DFT results

Task: estimate the LDA result for Mn$_2$AlB$_2$ MAB phase (Cmmm, No. 65).
Answer: D(E) averaged from about 0.4 eV below to about 0.4 eV above E$_F$ 0.658 states/eV per atom and maximum local spin moment 0.001 Bohr magnetons
As measured, Mn2AlB2 (Cmmm) has an ordered moment of 0.71 μB (for Mn, at 1.6 K, by neutron diffraction).

Task: estimate the optB88-vdW result for Sn$_2$Si$_3$ (R3m, No. 160).
Answer: D(E) averaged from about 0.4 eV below to about 0.4 eV above E$_F$ 0.049 states/eV per atom

Q: What does LDA give for Zn4OTe3 (P-43m)?
A: The D(E) averaged from about 0.4 eV below to about 0.4 eV above E$_F$ is 0.314 states/eV per atom.

Task: estimate the r2SCAN result for MgMnSi (P4/nmm, No. 129).
Answer: D(E) averaged from about 0.4 eV below to about 0.4 eV above E$_F$ 0.499 states/eV per atom, degree of spin polarisation around E$_F$ -20.20 % and maximum local spin moment 2.551 Bohr magnetons

Task: estimate the PBEsol result for Ba$_3$PbSn$_2$O$_9$ (P-3m1, No. 164).
Answer: D(E) averaged from about 0.4 eV below to about 0.4 eV above E$_F$ 0.318 states/eV per atom, Voigt–Reuss–Hill shear modulus 85.02 GPa, Hill Young's modulus E$_H$ 211.4 GPa, C$_{11}$ 248.8 GPa, C$_{12}$ 79.29 GPa and C$_{13}$ 83.77 GPa

Q: What does PBEsol give for Ta$_5$NbN$_6$ (P-6, No. 174) (remark: doubtful)?
A: The D(E) averaged from about 0.4 eV below to about 0.4 eV above E$_F$ is 0.109 states/eV per atom.

Q: What does revTPSS give for alpha-SnO (P4/nmm, No. 129)?
A: The D(E) averaged from about 0.4 eV below to about 0.4 eV above E$_F$ is 0.057 states/eV per atom.

Q: What does vdW-DF-cx give for CoTiNi$_2$N (P4/mmm, No. 123) (on the lattice of CoPtNi2N)?
A: The D(E) averaged from about 0.4 eV below to about 0.4 eV above E$_F$ is 1.362 states/eV per atom and the maximum local spin moment is 0.001 Bohr magnetons.

Task: estimate the r2SCAN result for Ag$_3$Cd$_2$BiO$_6$ (C2/m, No. 12).
Answer: D(E) averaged from about 0.4 eV below to about 0.4 eV above E$_F$ 0.191 states/eV per atom

Task: estimate the PBEsol result for La2Co4SbAs3 (Amm2).
Answer: D(E) averaged from about 0.4 eV below to about 0.4 eV above E$_F$ 0.707 states/eV per atom, degree of spin polarisation around E$_F$ -21.42 %, Voigt–Reuss–Hill shear modulus 62.78 GPa, Hill Young's modulus E$_H$ 159.3 GPa, highest zone-center phonon frequency of the computed cell 276.6 cm⁻¹ and maximum local spin moment 0.797 Bohr magnetons

Q: What does HSE06 give for MgLaMn$_2$Al (F222, No. 22)?
A: The D(E) averaged from about 0.4 eV below to about 0.4 eV above E$_F$ is 0.537 states/eV per atom and the degree of spin polarisation around E$_F$ is 7.51 %.

Q: What does r2SCAN+D3(BJ)-ATM+SOC give for Sc$_6$Bi$_2$SbS$_3$ (C2/m, No. 12) (+1.6% uniaxial strain along [010], other dimensions held)?
A: The D(E) averaged from about 0.4 eV below to about 0.4 eV above E$_F$ is 0.487 states/eV per atom, the strain-induced change in total energy is 2.419 meV per atom and the uniaxial normal stress (compression negative) is 2.181 GPa.

Task: estimate the HSE06 result for WC-type VN.
Answer: D(E) averaged from about 0.4 eV below to about 0.4 eV above E$_F$ 0.069 states/eV per atom

Q: What does rev-vdW-DF2 give for Ta6C5 (C2/m)?
A: The D(E) averaged from about 0.4 eV below to about 0.4 eV above E$_F$ is 0.323 states/eV per atom.

Task: estimate the AM05 result for RuPt (P4/mmm, No. 123).
Answer: D(E) averaged from about 0.4 eV below to about 0.4 eV above E$_F$ 1.349 states/eV per atom

Q: What does vdW-DF-cx give for Zr$_2$FeZn$_3$ (R-3m, No. 166)?
A: The D(E) averaged from about 0.4 eV below to about 0.4 eV above E$_F$ is 0.924 states/eV per atom and the maximum local spin moment is 1.711 Bohr magnetons.

Task: estimate the r2SCAN result for CrMoNi$_{10}$ (I4/mmm, No. 139) (remark: doubtful).
Answer: D(E) averaged from about 0.4 eV below to about 0.4 eV above E$_F$ 1.100 states/eV per atom, degree of spin polarisation around E$_F$ -50.39 %, highest zone-center phonon frequency of the computed cell 293.6 cm⁻¹, maximum local spin moment 1.873 Bohr magnetons and mixing energy relative to CrNi$_5$ and MoNi$_5$ in the P4/mmm structure -17.35 meV per atom

Q: What does r2SCAN give for La$_3$YAl$_8$ (P3m1, No. 156)?
A: The D(E) averaged from about 0.4 eV below to about 0.4 eV above E$_F$ is 0.560 states/eV per atom.

Q: What does PBEsol give for Nb$_{10}$MnRe (I4/mmm, No. 139)?
A: The D(E) averaged from about 0.4 eV below to about 0.4 eV above E$_F$ is 0.945 states/eV per atom, the Voigt–Reuss–Hill shear modulus is 59.56 GPa, the Hill Young's modulus E$_H$ is 162.8 GPa, the highest zone-center phonon frequency of the computed cell is 252.2 cm⁻¹, the mixing energy relative to Nb$_5$Mn and Nb$_5$Re in the P4/mmm structure is 3.468 meV per atom and the Hill-averaged Poisson ratio is 0.367.

Task: estimate the r2SCAN result for Ta$_2$MoWN$_4$ (Amm2, No. 38).
Answer: D(E) averaged from about 0.4 eV below to about 0.4 eV above E$_F$ 0.387 states/eV per atom, highest zone-center phonon frequency of the computed cell 630.1 cm⁻¹ and mixing energy relative to Mo$_3$WN$_4$ and Ta$_3$WN$_4$ in the P-6m2 structure -1.009 meV per atom

Task: estimate the vdW-DF3-opt1 result for LaCuPt$_2$Zn$_2$ (Cccm, No. 66).
Answer: D(E) averaged from about 0.4 eV below to about 0.4 eV above E$_F$ 0.424 states/eV per atom

Task: estimate the r2SCAN result for GdYMn2Fe2Si4 (C222) (remark: doubtful).
Answer: D(E) averaged from about 0.4 eV below to about 0.4 eV above E$_F$ 0.394 states/eV per atom, degree of spin polarisation around E$_F$ 17.64 %, Voigt–Reuss–Hill shear modulus 84.29 GPa, Hill Young's modulus E$_H$ 199.5 GPa, highest zone-center phonon frequency of the computed cell 406.0 cm⁻¹ and maximum local spin moment 7.130 Bohr magnetons

Task: estimate the r2SCAN result for LuCo2Ge2 (Fmmm).
Answer: D(E) averaged from about 0.4 eV below to about 0.4 eV above E$_F$ 0.552 states/eV per atom and highest zone-center phonon frequency of the computed cell 324.4 cm⁻¹

Task: estimate the LDA result for Ir$_2$SnGeSe$_8$ (P-1, No. 2).
Answer: D(E) averaged from about 0.4 eV below to about 0.4 eV above E$_F$ 0.610 states/eV per atom